- Ga2AgV (space group #123): rMS-RPBEl V/N 15 Å³ per atom
- Cd4Ca4SiGe3 (space group #107): HSE06 hybrid DFT V/N 24 Å³ per atom
- Na6B2AsP3 (space group #146): r2SCAN meta-GGA V/N 23 Å³ per atom
- SrCO3 (space group #160), +2% axial strain in the [1-100] direction: BEEF-vdW V/N 14 Å³ per atom [measured: unstrained SrCO3 (Pnma): volume = 12.95 Å³/atom (diffraction)]
- Al8C2S7O (space group #8): HSE06 hybrid DFT V/N 19 Å³ per atom
- AgPtCa6 (space group #38): rev-vdW-DF2 V/N 32 Å³ per atom
- SnPbTe2 (space group #160), +2.4% axial strain in the [1-100] direction: HSE06 hybrid DFT V/N 35 Å³ per atom
- InZnAu4La (space group #119): DFT-LDA V/N 19 Å³ per atom
- NbLaCa2O6 (space group #146), P = 16 GPa: r2SCAN meta-GGA V/N 13 Å³ per atom
- zinc blende ZnO, +4.5% axial strain in the [001] direction: DFT (PBEsol) V/N 12 Å³ per atom [measured: unstrained ZnO (P63mc): volume = 11.90 Å³/atom (293 K, diffraction)]
- ordered In0.5Al0.5Sb (space group #115), P = 1 GPa: r2SCAN meta-GGA V/N 32 Å³ per atom
- Pt3Se2 (space group #155): WC V/N 19 Å³ per atom
- rutile GeO2 (space group #136): r2SCAN meta-GGA V/N 9 Å³ per atom [measured: volume = 9.22 Å³/atom (diffraction)]
- ScSr2O3Cl (space group #129), +1.5% axial strain in the [110] direction: DFT (PBEsol) V/N 17 Å³ per atom
- Rh2Pd (space group #71): r2SCAN meta-GGA V/N 14 Å³ per atom
- ThCs2Br5I (space group #107), +1.6% axial strain in the [100] direction: PET-MAD-S 1.6 (machine-learned potential) V/N 42 Å³ per atom
- Ag7P (space group #225): DFT (PBEsol) V/N 16 Å³ per atom
- Zr4PdPt3Ge4 (space group P-43m): DFT (PBEsol) V/N 19 Å³ per atom
- SnCu2Sb2 (space group #166): DFT (PBEsol) V/N 21 Å³ per atom
- BeZnSe2 (space group #122): CHGNet 0.3.0 (machine-learned potential) V/N 20 Å³ per atom
- Cu2HgGeTe2SSe (space group Cm), +1.2% uniaxial strain along [001]: DFT-LDA V/N 24 Å³ per atom
- ZrNa2Rb2S3Se (space group #1): vdW-DF3-opt1 V/N 34 Å³ per atom
- AuCs2F (space group #63): r2SCAN meta-GGA V/N 34 Å³ per atom
- GeSi6C (space group #160), P = 15 GPa: SevenNet-0 (machine-learned potential) V/N 16 Å³ per atom